{"formula": "HgCd4Te5(100)", "sg": "I-4", "case": "film thickness 10.3 Å", "xc": "PBE0@PBE", "calculated band gap [eV]": 2.36, "lab value": "bulk HgCd4Te5 (alloy, F-43m): band gap 1.05 eV (300 K, optical transmission)"}
{"formula": "SnSb2Te4", "sg": "R-3m", "case": "two-dimensional structure, 2-layer stack", "xc": "DFT-HSE06", "calculated band gap [eV]": 0.55}
{"formula": "PtSn2ZrSe8", "sg": "P2/m", "case": "two-dimensional structure, 2-layer stack", "xc": "DFT-PBEsol", "calculated band gap [eV]": 0.37}
{"formula": "hcp Cu(0001)", "case": "film thickness 22.7 Å", "xc": "DFT-r2SCAN", "calculated band gap [eV]": 0.00, "lab value": "bulk Cu (phase not stated): band gap 0 eV (a metal, no gap)"}
{"formula": "Cd2SSe(11-20)", "sg": "R3m", "case": "film thickness 4.3 Å", "xc": "HSE06@PBE", "calculated band gap [eV]": 2.81}
{"formula": "perovskite RuCaO3(100)", "case": "film thickness 8.3 Å", "xc": "DFT-r2SCAN", "calculated band gap [eV]": 0.00, "lab value": "bulk RuCaO3 (Pnma): band gap 0 eV (a metal, no gap)"}
{"formula": "MgO", "case": "(001)-oriented film, around 8 angstroms thick, outermost magnesium swapped out for cadmium", "xc": "WC", "remark": "doubtful: the pseudopotential, basis or grid may have caused an error", "calculated band gap [eV]": 0.00}
{"formula": "SnPbCs2Br6", "sg": "P4/mmm", "xc": "PBE+D3(BJ)", "calculated band gap [eV]": 0.76}
{"formula": "InScN2", "sg": "P4/mmm", "xc": "DFT-HSE06", "calculated band gap [eV]": 1.54}
{"formula": "TaN(10-10)", "sg": "P63/mmc", "case": "film thickness 5.0 Å", "xc": "DFT-PBE", "calculated band gap [eV]": 0.00, "lab value": "bulk TaN (ε, hexagonal B35): band gap 0 eV (a metal, no gap)"}
{"formula": "Zn2HfSnO6", "sg": "Cm", "xc": "HSE06@PBE", "calculated band gap [eV]": 3.43}
{"formula": "SnGeSTe", "sg": "Cm", "xc": "HSE06@PBE", "calculated band gap [eV]": 0.68}